Calculated properties

PET-MAD-S 1.6 (machine-learned potential) run on Y2Pb in P4/nmm, No. 129 finished: elastic constant C44 = 29.78 GPa, Poisson's ratio (Hill average) = 0.258, longitudinal speed of sound in a polycrystal = 3.798 km/s, transverse speed of sound in a polycrystal = 2.168 km/s, elastic Debye temperature = 231.5 K
LDA run on LaRuCrSi2 in I-4m2 finished: formation energy = -0.60 eV per atom
LC-ωPBE run on Ba3GeO in Pm-3m, No. 221 finished: calculated band gap = 3.55 eV [expt.: Ba3GeO (Pnma): optical gap = 0.58 eV (at an unstated temperature, by diffuse reflectance, on a polycrystal)]
MACE-MPA-0 (machine-learned potential) run on δ-Al3Ni2 in P-3m1, No. 164, +4.5% shear strain between [1-100] and [11-20] finished: energy relative to the unstrained cell = 7.016 meV/atom, shear stress = 3.591 GPa
PET-OMat-S (machine-learned potential) run on CoNiGa2 in Pm finished: lowest optical phonon at the zone centre (negative if imaginary) = 66.82 cm⁻¹
HSE06 run on TaAg in P4/mmm, No. 123 finished: bulk modulus = 163 GPa
LAK run on TaNi4Al5 in P4/mmm, No. 123, +0.5% biaxial strain in the (001) plane finished: density of states within about 0.2 eV of the Fermi level = 0.394 states/eV per atom
PBEsol+DMFT run on Li2InMnSe4 in P2/m, No. 10 finished: largest lasting moment of a d shell in the paramagnet = 4.078 μB, largest instantaneous moment of a d shell = 4.185 μB
r2SCAN run on Pd2PtCo5 in Cmmm, No. 65 finished: volume = 12.7 Å³ per atom
N12 run on Sn4SSeTe2 in Cmmm finished: volume = 28.7 Å³ per atom
HSE06 run on Ni3Sb in P63/mmc, No. 194, at 15 GPa finished: density of states within about 0.2 eV of the Fermi level = 0.467 states/eV per atom
LDA run on Na3Ga3Se4Te2, nanosheet finished: density of states within about 0.2 eV of the Fermi level = 0.331 states/eV per atom
LDA run on Ga2SSeTe in Cm, No. 8 finished: calculated band gap = 0.44 eV
PBEsol run on Rh2CoGe in I4/mmm, No. 139 finished: density of states within about 0.2 eV of the Fermi level = 1.008 states/eV per atom, mean Fermi velocity = 2.663 10⁵ m/s, spin polarisation near the Fermi level = -39.86 %, largest spin moment on one atom = 1.607 μB, magnetocrystalline anisotropy (positive for an easy axis) = -0.164 meV/atom, magnetocrystalline anisotropy per volume (positive for an easy axis) = -2.053 MJ/m³
PBEsol run on BaSr3Ti4O12 in Amm2, No. 38 finished: formation energy = -3.26 eV per atom
r2SCAN run on Hf2MnOs3 in R-3m finished: volume = 16.2 Å³ per atom
HSE06 run on RaCr2Bi2 in I4/mmm, No. 139, at 1.5 GPa finished: net magnetic moment = 0.00 μB per atom
HSE12s+SOC run on TaPt6Sn in P4/mmm, No. 123 finished: calculated band gap = 0.00 eV
OFR2 run on ScAs in P63/mmc, No. 194 finished: density of states within about 0.2 eV of the Fermi level = 0.156 states/eV per atom, mean Fermi velocity = 4.726 10⁵ m/s
LDA+SOC run on BaAuAgGe2 in I-4m2, No. 119 finished: density of states within about 0.2 eV of the Fermi level = 0.364 states/eV per atom
r2SCAN run on SrZrIrAl in F-43m, No. 216 finished: bulk modulus = 114 GPa
PBEsol run on Cd3MnS3Se in P4/mmm (remark: not the ground state) finished: net magnetic moment = 0.61 μB per atom
optPBE-vdW run on Ti4ZrS10 in P-3m1 finished: volume = 20.7 Å³ per atom
LDA run on chalcopyrite CdSiAs2 in I-42d, No. 122, -2.25% biaxial strain in the (100) plane finished: calculated band gap = 0.53 eV [expt.: unstrained CdSiAs2 (chalcopyrite, I-42d): band gap = 1.55 eV (298 K, direct)]
PBEsol run on HfZrB in P2/m, No. 10, -0.8% biaxial strain in the (001) plane finished: density of states within about 0.4 eV of the Fermi level = 0.622 states/eV per atom, energy relative to the unstrained cell = 2.206 meV/atom, mean in-plane stress, positive in tension = -2.576 GPa
LDA run on TiTaRe4 in F-43m finished: density of states within about 0.2 eV of the Fermi level = 1.279 states/eV per atom
HSE06 run on InAlTe3 in Pm-3m (remark: doubtful) finished: density of states within about 0.2 eV of the Fermi level = 0.413 states/eV per atom
r2SCAN run on NiAg6 in I4/mmm finished: volume = 16.2 Å³ per atom
PBEsol run on Ta8NiC4S8 in R-3m, No. 166, -0.5% biaxial strain in the (0001) plane finished: volume = 14.6 Å³ per atom
MGGAC run on Mn3FeAl4 in P4/mmm, -1.5% uniaxial strain along [001] finished: density of states within about 0.2 eV of the Fermi level = 0.617 states/eV per atom, spin polarisation near the Fermi level = -41.32 %, largest spin moment on one atom = 3.200 μB
r2SCAN run on ordered AlSe0.5S0.5 in P21/m, No. 11 (remark: doubtful) finished: mean electron effective mass = 0.45 electron masses
PBEsol run on CrCoFe6 in I4/mmm, No. 139 (remark: doubtful; without LO-TO splitting) finished: highest zone-center phonon frequency = 314 cm⁻¹